tetragonal Ta2NbC3 (tantalum niobium carbide) (I4/mmm, tetragonal) by GGA-PBE → density of states within about 0.2 eV of the Fermi level 0.287 states/eV per atom, shear modulus (Hill average) 205.7 GPa, Young's modulus (Hill average) 507.1 GPa, elastic constant C11 589.0 GPa, elastic constant C12 253.1 GPa, elastic constant C13 118.6 GPa
gallium selenide, neutral Se vacancy defect in a sheet, 36 atoms per supercell by GGA-PBEsol → electron affinity 4.70 eV
rhombohedral TiTaCN (R3m, rhombohedral), (11-20)-oriented surface, film 9.2 angstroms in thickness by LDA → density of states within about 0.2 eV of the Fermi level 0.355 states/eV per atom
tetragonal GeSiO4 (P-42_1m, tetragonal) by MACE-MPA-0 (machine-learned potential) → volume 8.9 Å³/atom
rutile zinc fluoride by HSE06 → theoretical widest gap near the Fermi level 6.053 eV, theoretical gap between filled and empty levels 6.053 eV; vs experiment: band gap = 7.0 eV
triclinic Sn2GeSiO8 (P-1, triclinic) by SevenNet-l3i5+D3(BJ) (machine-learned potential) → bulk modulus 202 GPa
Au3Y3Se4S2 (R3) by GGA-PBE → density 6.421 g/cm³, mean distance to the nearest neighbour 2.643 Å, lattice constant a 7.807 Å, lattice constant c 18.19 Å, mean distance from S to its 4 nearest neighbours 2.637 Å, mean distance from Se to its 4 nearest neighbours 2.743 Å
hexagonal NbAl intermetallic (P-6m2, hexagonal), (11-20)-oriented surface, film 10.3 angstroms in thickness by GGA-PBEsol (remark: doubtful) → density of states within about 0.2 eV of the Fermi level 0.795 states/eV per atom
rhombohedral InAlSn2O6 (indium aluminum tin oxide) (R3, rhombohedral), neutral In vacancy defect, 40-atom cell, chemical potentials of the pure elements by GGA-PBEsol → defect formation energy 0.51 eV
hexagonal Ag3Au3Sn2 intermetallic (P-6m2, hexagonal), substitutional In on the Sn site (site 2 of 2), 1/6 substitution by GGA-PBEsol (remark: doubtful) → density of states within about 0.4 eV of the Fermi level 0.278 states/eV per atom
Fe2TeSO8F2 (C2), Mg substituting for Fe, 1 in 4 by B3LYP → theoretical widest gap near the Fermi level 1.840 eV, theoretical gap between filled and empty levels 1.840 eV, net spin moment of the cell 0.000 μB, largest spin moment on one atom 3.985 μB
ScInN2 (P4/mmm) by GGA-PBEsol → bulk modulus 194 GPa
WN (P63mc) by PET-OMAD-S (machine-learned potential) → volume 11.5 Å³/atom; vs experiment: WN (P-6m2): volume = 10.23 Å³/atom (diffraction)
wurtzite aluminum arsenide, neutral As self-interstitial, 36 atoms per supercell by PBE+D4 → theoretical widest gap near the Fermi level 0.672 eV, theoretical gap between filled and empty levels 0.000 eV; vs experiment: undoped AlAs (F-43m): band gap = 2.17 eV (298 K)
galena (lead sulfide) (Fm-3m, cubic), (001)-oriented surface, film 6.0 angstroms in thickness by GGA-PBE → ionization energy 4.47 eV; vs experiment: PbS (Fm-3m): ionisation energy = 5 eV (photoemission threshold)
trigonal AlB2P3 (P3m1, trigonal), (11-20)-oriented surface, film 6.8 angstroms in thickness by RPBE (remark: doubtful: it includes the strain energy of another functional's geometry) → surface energy 0.81 J/m2
tetragonal Zr2TaC2N (I4/mmm, tetragonal), (001)-oriented surface, film 20.5 angstroms in thickness by r²SCAN → density of states within about 0.2 eV of the Fermi level 0.268 states/eV per atom
2H-WTe2 (P63/mmc), sheet, 3 layers by HSE06 → theoretical band gap 1.36 eV; vs experiment: WTe2 (1T' monolayer, Pmn21): band gap = 0.06 eV (monolayer, film, ARPES)
Na2BrF (P4/mmm) by vdW-DF-cx → transverse speed of sound in a polycrystal 2.480 km/s, elastic Debye temperature 294.6 K
α-quartz silica (P3_221, trigonal), neutral O vacancy defect, 27 atoms per supercell by GGA-PBEsol → theoretical widest gap near the Fermi level 5.578 eV, theoretical gap between filled and empty levels 5.578 eV; vs experiment: undoped SiO2 (quartz, P3121): band gap = 9.0 eV (approximate)
alpha-silicon nitride, substitutional S on the N site (site 4 of 4), 1/16 substitution by MS2 (remark: doubtful: it includes the strain energy of another functional's geometry) → substitution energy 5.09 eV
hexagonal NbMoSe2Te2 (P-6m2, hexagonal), neutral antisite Te on the Se sublattice, 24 atoms per supercell by r²SCAN → density of states within about 0.4 eV of the Fermi level 0.440 states/eV per atom
InAlSb2 (P-4m2), neutral Sb vacancy, 32-atom cell by r²SCAN → theoretical widest gap near the Fermi level 0.552 eV, theoretical gap between filled and empty levels 0.000 eV
rhombohedral Al8P4Sb3As (R3m, rhombohedral) by SCAN (remark: doubtful: it includes the strain energy of another functional's geometry) → energy of mixing from Al2PAs and Al2PSb in the R3m structure 9.459 meV/atom